DFT results

1. tetragonal Mg2Y (I41/amd): r²SCAN+D3(BJ)-ATM+SOC (remark: doubtful: it includes the strain energy of another functional's geometry) E_f -0.05 eV/atom [experiment: Mg2Y (P63/mmc): formation enthalpy -42.61 kJ/mol (calorimetry)]
2. Y8Sb3PTe4 (R-3m), neutral Y vacancy (next to 3 Sb and 3 Te), 32-atom cell: SOGGA electronic density of states near the Fermi level (within about 0.4 eV) 0.342 states/eV per atom
3. rhombohedral CoAg2Cu (R3m), (11-20) surface, 8.1 Å thick: GGA-PBEsol electronic density of states near the Fermi level (within about 0.2 eV) 0.704 states/eV per atom, spin polarisation in the vicinity of the Fermi level -53.18 %, maximum site-projected spin moment 1.814 μB
4. PrSn3, (111) thin film, ~8 Å thick, outermost Sn replaced by In: GGA-PBEsol spin polarisation in the vicinity of the Fermi level 62.24 %, maximum site-projected spin moment 2.182 μB
5. hexagonal Mg2CuAl (P63/mmc): HSE (remark: doubtful: it includes the strain energy of another functional's geometry) E_f -0.08 eV/atom
6. VPtS2Se2 (C2/m): rVV10 (remark: without LO-TO splitting) maximum zone-center phonon frequency (no LO-TO splitting) 360 cm^-1
7. monoclinic Mg2NiBr6 (C2/m), 2D form, 2-layer-thick film: HSE03 magnetic moment 0.22 μB per atom
8. cubic PdNiIn2 (Fm-3m): MACE-MPA-0 (machine-learned potential) min. optical phonon freq. at Γ (imag. as negative) 95.52 cm^-1
9. trigonal Ba6As4BiSb (P31m): PET-OMAD-S (machine-learned potential) incompressibility 31 GPa
10. tetragonal VMn5Ga4 (P4/mmm), (110) surface, 4.0 Å thick: GGA-PBEsol (remark: doubtful) electronic density of states near the Fermi level (within about 0.2 eV) 0.831 states/eV per atom, spin polarisation in the vicinity of the Fermi level -48.95 %, maximum site-projected spin moment 3.443 μB
11. rhombohedral Co3Ni2 (R-3m), (11-20) surface, 6.1 Å thick: r²SCAN calculated energy band gap 0.00 eV
12. D022 NbAl3, point defect La_Nb, 1/9 substitution: PET-OMat-S (machine-learned potential) substitution energy E_sub 2.53 eV
13. rhombohedral Cd3Hg2S2Se3 (R3m): HISS calculated largest E_g near the Fermi energy 1.190 eV, calculated electronic gap between occupied and empty levels 1.190 eV
14. tetragonal Cu4Si (I4/m), (110) surface, 4.0 Å thick: rev-vdW-DF2 calculated energy band gap 0.00 eV
15. Co2Ni7, (11-20) thin film, thickness ≈ 8 Å, indexed as {211} in the underlying cubic cell: GGA-PBEsol magnetic moment 0.90 μB per atom
16. tetragonal LaCuAlSi2 (I-4m2): mBEEF electronic density of states near the Fermi level (within about 0.2 eV) 0.411 states/eV per atom
17. monoclinic MgMoF6 (C2/m), point defect O_F (site 1 of 2), 1/24 substitution: vdW-DF-C09 M_tot per cell 7 μB, maximum site-projected spin moment 1.581 μB
18. orthorhombic Nb13Au3 (Amm2), neutral point defect Au_Nb (site 2 of 7), 32-atom supercell: r²SCAN avg. 1NN radial relaxation around the defect (+ outward, − inward) 0.012 Å, maximum host-atom displacement 0.100 Å
19. monoclinic Na2HOBr (P21/m), (010) surface, 3.7 Å thick: r²SCAN+D4 (remark: doubtful: this method may have relaxed the cell to another structure than the given one) electron affinity (EA) 1.81 eV
20. tetragonal ZrNiCuSi2 (I-4m2): SevenNet-l3i5 (machine-learned potential) c44 59.40 GPa, polycrystalline Poisson's ratio ν (Hill average) 0.350, longitudinal wave velocity of the polycrystalline aggregate 6.064 km/s, polycrystalline shear wave velocity 2.916 km/s, elastic Debye temperature θ_D 403.5 K
21. orthorhombic YNi5B2 (Immm), point defect Hf_Y, 1/4 substitution: GGA-PBEsol electronic density of states near the Fermi level (within about 0.4 eV) 0.530 states/eV per atom
22. Co2VGe2 (I4/mmm): GGA-PBEsol calculated energy band gap 0.00 eV
23. trigonal BaSr2MgSi2O8 (P-3m1), point defect In_Si, 1/6 substitution: r²SCAN+D3(BJ) M_tot per cell 1 μB, maximum site-projected spin moment 0.520 μB
24. cubic Ge5Sb3 (Pm-3m): r²SCAN E_f 0.28 eV/atom